{"formula": "W3MoSe8", "sg": "P-6m2", "case": "(0001) plane strained biaxially by -1.2%", "xc": "GFN1-xTB (tight binding)", "remark": "doubtful: it relaxed to a cell whose proportions differ from the given one's by over 8%", "volume [Å³/atom]": 18.6}
{"formula": "Cs2KRbTe2", "sg": "P-4m2", "xc": "PBEsol+D3(BJ)", "volume [Å³/atom]": 49.2}
{"formula": "Pd2Tl3", "sg": "P-3m1", "case": "(10-10) plane strained biaxially by -2.4%", "xc": "vdW-DF", "volume [Å³/atom]": 25.0}
{"formula": "Nb11Fe", "sg": "Immm", "xc": "r2SCAN+rVV10", "volume [Å³/atom]": 17.2}
{"formula": "bismuth telluride", "sg": "R-3c", "xc": "PBEsol", "volume [Å³/atom]": 37.3, "lab value": "Bi2Te3 (R-3m): volume 33.95 Å³/atom (diffraction)"}
{"formula": "Li2AgBiBr6", "sg": "R3", "case": "(0001) plane strained biaxially by +3%", "xc": "MACE-MPA-0 (machine-learned potential)", "volume [Å³/atom]": 30.0}
{"formula": "Ti2IrGe5", "sg": "C222", "xc": "PET-OMat-S (machine-learned potential)", "volume [Å³/atom]": 15.9}
{"formula": "HfTi2", "sg": "P6/mmm", "xc": "PBEsol", "volume [Å³/atom]": 18.3}
{"formula": "InGa3AlAs5", "sg": "R3m", "xc": "r2SCAN", "volume [Å³/atom]": 23.9}
{"formula": "HfWIn4", "sg": "F-43m", "xc": "PET-OMat-S (machine-learned potential)", "volume [Å³/atom]": 21.5}
{"formula": "Mg2RhAl3", "sg": "P6_3/mmc", "xc": "optB86b-vdW", "volume [Å³/atom]": 16.8}
{"formula": "SrLa2Te2F4", "sg": "I4/mmm", "xc": "PBEsol", "volume [Å³/atom]": 20.5}
{"formula": "BaAuAlGe2", "sg": "I4mm", "xc": "MACE-MPA-0 (machine-learned potential)", "volume [Å³/atom]": 23.5}
{"formula": "CuZn3Te4", "sg": "P-43m", "xc": "r2SCAN", "volume [Å³/atom]": 27.5}
{"formula": "GeSi3", "sg": "P-3m1", "xc": "PET-OMAD-S (machine-learned potential)", "volume [Å³/atom]": 20.6}
{"formula": "Pd3In", "sg": "Pmmn", "xc": "r2SCAN-L", "volume [Å³/atom]": 16.4}